First-principles data

We ran r2SCAN on Ba2SrAu3O6 (C2/m) and found that its calculated bandgap is 0.00 eV. When a neutral vacant Pt site (site 5 of 5) in Hf1 Mg1 Pt14 (#123) (supercell size: 32 atoms, reference: pure elements) is calculated with PBEsol, the E_form is 1.54 eV. When Al4 Ni3 Pt1(100) surface (#139) (6.2 Å thick film) is calculated with HISS (remark: doubtful: it includes the strain energy of another functional's geometry), the specific surface energy is 1.69 J m-2. When Ti on the Zr site in Fe3 Mo1 Zr2 (#166) (substitution level 1/12) is calculated with N12, the electronic density of states near the Fermi level (within about 0.4 eV) is 1.130 states/eV per atom, the spin polarization around the Fermi energy is -0.09 %, the total spin moment ms of the cell is 0.258 μ_B and the largest atomic spin magnetic moment is 1.574 μ_B. When a neutral vacant N site (site 2 of 3) in C2 Hf2 N3 Zr3 (#8) (supercell size: 30 atoms, reference: pure elements) is calculated with r²SCAN-L (remark: doubtful: it includes the strain energy of another functional's geometry), the E_form is 3.62 eV. We ran r2SCAN on the (11-20) surface of Mo2Ru4CuAl (R-3m) (4.3 Å film) and found that its specific surface energy is 2.56 J m-2. We ran rMS-RPBEl on Mg8 Pt6 Sc1(0001) surface (#148) (10.8 Å thick film) and found that its electronic density of states near the Fermi level (within about 0.2 eV) is 0.454 states/eV per atom. When Cu5 Sn1(100) surface (#65) (5.7 Å thick film) is calculated with HSE06, the electronic density of states near the Fermi level (within about 0.2 eV) is 0.281 states/eV per atom. We ran r2SCAN on Cd1 Ga1 Sb1 Te1 (#160) (remark: doubtful: the gap is so narrow that the bands may be inverted) and found that its hole effective mass (harmonic mean over directions) is 0.055 m_0. We ran BLYP on Ca1 O5 V2 (#11) and found that its largest atomic spin magnetic moment is 0.924 μ_B. We ran HSE06 on Ca1 Sc4 Zn5 (#123) and found that its calculated bandgap is 0.00 eV. We ran r2SCAN on Ca on the Mo site in As2 Mo1 (#12) (25% Ca doping) and found that its electronic density of states near the Fermi level (within about 0.4 eV) is 0.288 states/eV per atom. When Cl on the Se site (site 1 of 5) in Hf4 Se10 Ta1 (#164) (substitution level 1/40) is calculated with r²SCAN+D3(BJ), the lattice parameter along the a axis is 3.692 angstrom, the lattice parameter c is 31.07 angstrom, the mean distance between the dopant and its 3 nearest neighbours is 2.657 angstrom and the relative change in volume per atom is -0.449 %. We ran PBEsol on Y at a substitutional site in V (#229) (substitution level 1/32) and found that its electronic density of states near the Fermi level (within about 0.4 eV) is 1.569 states/eV per atom. We ran PBEsol on Cl2 K1(001) surface (#12) (8.8 Å thick film) and found that its calculated bandgap is 2.56 eV. We ran r2SCAN on Ti substituting for Sc in ScGaAlInN4 (Pm) (1 in 4) and found that its lattice parameter along the a axis is 5.419 angstrom, its unit-cell parameter b is 3.317 angstrom, its lattice parameter c is 5.714 angstrom, its mean distance between the dopant and its 4 nearest neighbours is 1.939 angstrom and its relative change in volume per atom is -0.435 %. We ran PBEsol on Ag1 Ga1 O2(010) surface (#33) (3.5 Å thick film) and found that its calculated smallest valence-to-conduction band gap at the same k-point is 1.425 eV. In the lab, bulk Ag1 Ga1 O2 (β, cristobalite structure, Pna21) shows a band gap of 2.18 eV. We ran MS0 on In1 O1 Sc1 Y2 (#123) and found that its electronic density of states near the Fermi level (within about 0.4 eV) is 0.651 states/eV per atom. When As4 Cd1 Si2 Zn1 (#5) is calculated with WC (remark: doubtful: it includes the strain energy of another functional's geometry), the alloy formation enthalpy from the I-42d parent compounds ZnSiAs2 and CdSiAs2 is 8.758 meV/atom. We ran r2SCAN on a neutral vacant F site (next to 1 Ni and 1 Y) in F8 Ni1 Y2 (#12) (supercell of 33 atoms) and found that its calculated gap between the highest occupied and lowest unoccupied levels is 0.513 eV. When a neutral native O interstitial in Ba2 O6 Sc1 Ta1 (#123) (supercell of 40 atoms) is calculated with HSE06, the calculated largest Eg near the Fermi energy is 4.321 eV and the calculated gap between the highest occupied and lowest unoccupied levels is 4.321 eV. Experimentally, undoped Ba2 O6 Sc1 Ta1 (Fm-3m) has a band gap of 4.66 eV (powder, diffuse reflectance). When Ti on the Ta site in Rh1 Ta2 V3 (#194) (substitution level 1/12) is calculated with r2SCAN, the substitution energy is 0.03 eV. When As on the S site (next to 4 Ag and 2 Y) in Ag1 Ca1 S3 Y1 (#12) (substitution level 1/18) is calculated with r2SCAN, the substitution energy is 2.07 eV. When Cd on the Ag site in Ag1 Al3 As2 Te2 (#115) (substitution level 1/4) is calculated with HSE06, the calculated largest Eg near the Fermi energy is 1.539 eV and the calculated gap between the highest occupied and lowest unoccupied levels is 0.000 eV. We ran r2SCAN on Au4 Cs1 P2 Rb1 (#22) and found that its strong-absorption onset (α = 10 μm⁻¹) is 1.701 eV, its 589 nm reflectivity is 40.09 %, its index of refraction at 589 nm is 3.720, its index of refraction at 193 nm is 1.548 and its optical extinction coefficient at a wavelength of 193 nm is 1.114. When Co5 Ga1 (#12) is calculated with MACE-MPA-0 (machine-learned potential), the incompressibility is 175 GPa. When a neutral vacant vanadium site (next to 8 V) in Ru1 V3 (#225) (Ru-rich limit, 32-atom supercell) is calculated with PBEsol, the E_form is 2.18 eV. We ran HSE06 on a neutral vacant Al site (site 1 of 3) in Ag3 Al4 Ba2 Zn1 (#115) (supercell of 30 atoms) and found that its electronic density of states near the Fermi level (within about 0.4 eV) is 0.504 states/eV per atom. We ran MACE-MPA-0 (machine-learned potential) on Mn5 Ti3 (#229) and found that its Poisson's ratio (Voigt–Reuss–Hill average) is 0.313, its longitudinal wave speed cL in a polycrystal is 6.222 km/s, its shear sound speed (polycrystalline) is 3.247 km/s and its Debye temperature from elastic constants is 462.3 K. We ran LDA on Cd4 Mg1 Te7 Zn2 (#44) and found that its calculated largest Eg near the Fermi energy is 0.786 eV and its calculated gap between the highest occupied and lowest unoccupied levels is 0.786 eV. We ran HSE06 on Al substituting for Si (4-fold site) in La2Au4GaSi3 (C222) (1 in 9) and found that its electronic density of states near the Fermi level (within about 0.4 eV) is 0.273 states/eV per atom. We ran HSE06 on Rh1 Ta3 Zr5 (#44) and found that its atomic volume is 19.9 Å³ per atom.